## LaAuZn2Ga (space group Imm2)
r²SCAN-L results
calculated VBM–CBM gap: 0.00 eV

## CuGe2As3 (space group Cm)
DFT (r2SCAN) results
calculated VBM–CBM gap: 0.00 eV

## Ti-Li-Pt-Cu compound Ti8LiPtCu2 (space group C2/m)
hybrid DFT (HSE06) results
calculated VBM–CBM gap: 0.00 eV

## Au3N (space group Pm-3m)
DFT-LDA results
calculated VBM–CBM gap: 0.27 eV

## Ti2Pt2GeSi (space group R3m)
B3LYP results
calculated VBM–CBM gap: 2.03 eV

## cesium thallium indium iodide Cs2TlInI4 (space group P2/m)
hybrid DFT (HSE06) results
calculated VBM–CBM gap: 3.30 eV

## Pd-Hf compound Pd5Hf (space group Cmmm)
DFT (r2SCAN) results
calculated VBM–CBM gap: 0.00 eV

## magnesium zinc oxide Mg3ZnO4 (space group Cmmm)
DFT-LDA results
calculated VBM–CBM gap: 3.43 eV

## gold iridium oxide AuIrO2 (space group P6_3/mmc), on the lattice of AuAlO2
r²SCAN+SOC results
calculated VBM–CBM gap: 0.88 eV

## α-strontium metasilicate (space group C2/c), +1.6% biaxial strain in the (100) plane, other dimensions held
hybrid DFT (HSE06) results
calculated VBM–CBM gap: 6.25 eV

## GaGeP (space group P3m1)
DFT (PBEsol) results
calculated VBM–CBM gap: 0.69 eV

## LaBi2O4Br (space group P4/mmm)
hybrid DFT (HSE06) results
calculated VBM–CBM gap: 2.09 eV

## cesium silver oxide CsAgO2 (space group Pmmm)
r²SCAN0 results
calculated VBM–CBM gap: 3.09 eV

## aluminum phosphide (AlP) (space group P4_2/mnm), +3% biaxial strain in the (100) plane
evGW@r²SCAN results
calculated VBM–CBM gap: 2.52 eV
lab value: unstrained AlP (F-43m): band gap = 2.45 eV (300 K)

## bismuth tantalate (BiTaO4) (space group Cm)
hybrid DFT (HSE06) results
calculated VBM–CBM gap: 4.15 eV
lab value: BiTaO4 (P-1): band gap = 2.77 eV (powder, UV-visible diffuse reflectance)

## ZrNbZn (space group I4mm)
hybrid DFT (HSE06) results
calculated VBM–CBM gap: 0.00 eV

## ruthenium platinum oxide RuPtO4 (space group Cmmm), +2.4% biaxial strain in the (001) plane
HISS results
remark: doubtful: the run may have ended in a false, metastable or unconverged electronic or spin state
calculated VBM–CBM gap: 0.59 eV

## barium oxide (BaO) (space group P6_3mc), on the lattice of PbO
rev-vdW-DF2 results
calculated VBM–CBM gap: 1.55 eV
lab value: unstrained BaO (Fm-3m): band gap = 4.2 eV (single crystal)

## magnesium silver tin sulfide MgAg2SnS4 (space group P-42m), -1% biaxial strain in the (001) plane
DSH results
calculated VBM–CBM gap: 2.25 eV

## InSbS3 (space group C2/m)
HSE06+D3(BJ) results
calculated VBM–CBM gap: 1.64 eV

## FeCu2Ga4 (space group I4/mmm), -3% biaxial strain in the (100) plane
DFT (r2SCAN) results
calculated VBM–CBM gap: 0.00 eV

## W2TiMoSe8 (space group Pmm2), +2.25% shear strain between [010] and [100]
rVV10 results
calculated VBM–CBM gap: 0.00 eV

## zirconium niobium arsenide ZrNbAs (space group I4/mmm), -1.6% biaxial strain in the (001) plane
HISS results
calculated VBM–CBM gap: 0.00 eV

## KAsF4 (space group C2), +1.5% biaxial strain in the (001) plane
DFT (r2SCAN) results
calculated VBM–CBM gap: 5.24 eV

## NbAl5 (space group Amm2)
hybrid DFT (HSE06) results
calculated VBM–CBM gap: 0.00 eV

## Ga3BP4 (space group R3m), at 10 GPa
DFT (r2SCAN) results
calculated VBM–CBM gap: 0.98 eV

## Al2S2ClBr (space group Cm), -1.2% biaxial strain in the (010) plane
HISS results
calculated VBM–CBM gap: 5.01 eV

## Zr4C2SbS (space group P-6m2)
hybrid DFT (HSE06) results
calculated VBM–CBM gap: 0.00 eV

## lead mercury selenide PbHgSe2 (space group R3m)
B1WC results
calculated VBM–CBM gap: 1.34 eV

## WTiN (space group C2/m), on the lattice of WMoN
BLYP results
calculated VBM–CBM gap: 0.00 eV

## In4GaAs4Sb (space group I-4m2)
PBE0 results
calculated VBM–CBM gap: 0.72 eV

## Al3B2As5 (space group Imm2), -1.5% biaxial strain in the (100) plane
hybrid DFT (HSE06) results
calculated VBM–CBM gap: 1.31 eV